ordered PbS0.5Se0.5 [R-3m, rhombohedral], neutral H interstitial (H_{i}), under +1.5% of biaxial strain in the (0001) plane ({111} on the underlying cubic axes), 28-atom cell by PBEsol => largest displacement of a host atom 0.255 angstrom
monoclinic InGaO3, (100) surface, 12.7 Å film by r2SCAN => CBM depth below vacuum 4.46 eV
chalcopyrite CuInS2 [I-42d, tetragonal] by revPBE => volume per atom 22.9 Å³ per atom; vs observed: volume = 21.04 Å³/atom (diffraction)
TiNiGeV [Pmn21], (100) surface, 6.3 Å film by optB86b-vdW => net magnetization 0.26 μB/atom